Simulation summary

| Compound | Space group | System | Theory | Remark | Result | experiment |
|---|---|---|---|---|---|---|
| Bi3Mo4Sb3Te8 | P3 | - | r2SCAN+D4 | - | magnetic moment 0.00 μB per atom | - |
| HgSc2S4 | Fd-3m | - | an optimally tuned hybrid (PBE-based) | - | tuned share of exact exchange at short range 28.5 %; spread of the Wannier function that it's tuned on 6.53 Å² | - |
| Sc2AlN3 | C2/m | - | r2SCAN | - | magnetic moment 0.00 μB per atom | - |
| Pd5Cd(001) surface | C2/m | slab: large | RPBE | relaxed again to a volume 12% larger than its try's | adsorption energy of H by RPBE -0.23 eV; adsorption energy of S by RPBE -0.60 eV; adsorption energy of H less that of S by RPBE 0.37 eV | - |
| η2-CuAl(10-1) surface | C2/m | - | RPBE | - | surface energy 1.13 J/m² | - |
| ordered In0.25Ga0.75 | I-42d | - | r2SCAN+rVV10 | - | magnetic moment 0.00 μB per atom | - |
| zinc diphosphide (ZnP2) | P41212 | - | HSE06 | - | theoretical band gap 2.12 eV | band gap = 2.1 eV (single crystal, indirect gap) |
| Bi23MoAs8Se24 | Cm | - | HSE06 | - | theoretical band gap 0.51 eV | - |
| BaBi4Ti4O15 | P1 | - | r2SCAN | - | formation energy -2.52 eV per atom | - |
| PaRu2Al | Fm-3m | - | r2SCAN | - | magnetic moment 0.00 μB per atom | - |
| Ag2Au | Cmcm | - | r2SCAN+D4 | - | shear modulus 27 GPa; Young's modulus 75 GPa | - |
| Ti3Ta2Re4Pd | P4/mmm | species: O2 | r2SCAN | - | energy given off on taking up O2 9.78 eV per molecule; mass that the first step takes up as O2 0.6 % | - |
| Bi2Si3O9 | P63/m | - | r2SCAN | - | bulk modulus 58 GPa | - |
| Ag2SiTeO6(2-1-13) surface | R3 | - | r2SCAN+rVV10 | - | surface energy 1.03 J/m² | - |
| OsPt2Sb2As2Te2 | Pca21 | - | r2SCAN+rVV10 | - | magnetic moment 0.00 μB per atom | - |
| RuGaAl(105) surface | I4mm | - | r2SCAN | - | surface energy 1.83 J/m² | - |
| TiSi39C40(010) surface | Pm | - | r2SCAN | - | surface energy 2.79 J/m² | - |
| CuNbO4 | I41md | neutral Vac_O, O-rich growth conditions | r2SCAN | - | formation energy 0.35 eV | - |
| BaCaSmAgO5 | Pmc21 | - | HSE06 | 4f levels left out | theoretical band gap 2.29 eV | - |
| SrBiTaO4F2 | Pc | - | r2SCAN+rVV10 | - | volume 13.6 Å³ per atom | - |
| Ag37Bi2 | C2/m | - | r2SCAN | - | density 10.34 g/cm³; energy above competing phases 25 meV/atom; cohesive energy 2.82 eV/atom; states at Fermi level 0.26 per eV per atom | - |
| Co2GeSe | Pmn21 | - | r2SCAN+rVV10 | - | shear modulus 73 GPa; Young's modulus 184 GPa | - |
| sodium germanate (Na2GeO3) | Cmc21 | - | HSE06 | - | theoretical band gap 4.97 eV | - |
| GeAs | C2/c | - | HSE06 | - | theoretical band gap 1.82 eV | GeAs (monoclinic layered, C2/m): band gap = 0.8 eV (single crystal, 77 K, scanning tunnelling spectroscopy) |
| Ba12Zn12PdZrS28 | I4/m | - | HSEsol | - | formation energy -1.59 eV per atom | - |
| Na2ZnTiSe4 | I-42m | - | HSE06 | - | theoretical least direct gap 2.46 eV | - |
| ordered Cd0.5Zn0.5Te | P-4m2 | - | HSE06 | - | theoretical least direct gap 1.82 eV | - |
| ordered In0.5Al0.5Se | C2/c | - | r2SCAN+rVV10 | - | volume 27.8 Å³ per atom | - |
| La2ScGaO6 | P21/c | - | r2SCAN | - | density 6.44 g/cm³; energy above competing phases 16 meV/atom | - |
| In3Zr6N4(0001) surface | P63/mmc | - | r2SCAN | - | work function 4.03 eV | - |
| cubic NaWO3(310) surface | - | - | r2SCAN | - | surface energy 1.24 J/m² | - |
| Ti3TaN4 | R-3m | - | r2SCAN | - | formation energy -1.72 eV per atom | - |